Calculated properties

LaAlSi2 [P-3m1] by r2SCAN meta-GGA → volume 21.8 Å³ per atom; vs measured: volume = 21.80 Å³/atom (diffraction)
Ga5TiO4 [P2_1/c, monoclinic] by r2SCAN meta-GGA → volume 14.4 Å³ per atom